r2SCAN+rVV10 run on HfMg₂O₄ in R3̄m, no. 166 finished: cell volume per atom = 11 Å3/atom
DFT-r2SCAN run on Ta₁₀Mg₂₁N₃₀ in Cm, no. 8 finished: cell volume per atom = 10 Å3/atom
r2SCAN+rVV10 run on CsHf9In2Bi3 in P-3m1 finished: cell volume per atom = 26 Å3/atom
DFT-r2SCAN run on Ti3MoN5 in Cm finished: cell volume per atom = 10 Å3/atom
r2SCAN+U run on NiIn3V4O16 in P-1 finished: cell volume per atom = 13 Å3/atom
r2SCAN+rVV10 run on AlBeCdAgS₄ in I4̄, no. 82 finished: cell volume per atom = 20 Å3/atom
r2SCAN+rVV10 run on GaSb₅ in Cm, no. 8, NSP calculation finished: cell volume per atom = 30 Å3/atom
DFT-r2SCAN run on Rh in P6̄2m, no. 189 finished: cell volume per atom = 15 Å3/atom; vs experiment: Rh (Fm-3m): volume 13.75 Å³/atom (diffraction)
DFT-r2SCAN run on TaCoPb₂O₆ in Fm3̄m, no. 225 finished: cell volume per atom = 12 Å3/atom
DFT-r2SCAN run on FeAl3 in P42/mnm finished: cell volume per atom = 15 Å3/atom
DFT-r2SCAN run on Zr₂Si₂AsTe in P4mm, no. 99 finished: cell volume per atom = 20 Å3/atom
DFT-r2SCAN run on LuZrF7 in P21 finished: cell volume per atom = 15 Å3/atom
DFT-r2SCAN run on Li15MnO7N in Pm finished: cell volume per atom = 8 Å3/atom
HSE06+D3 run on TaCaO₂N in P2₁2₁2₁, no. 19 finished: cell volume per atom = 12 Å3/atom
DFT-r2SCAN run on Ta₇Ni₃O₂₀ in C2/m, no. 12 finished: cell volume per atom = 11 Å3/atom
DFT-r2SCAN run on Pb₃Mo₄Ta₂Hf₄ in P4/mmm, no. 123 finished: cell volume per atom = 21 Å3/atom